hcp niobium | optB88-vdW | V/N: 18.8 A^3/atom [lab value: Nb (Im-3m): volume 18.07 Å³/atom (diffraction)]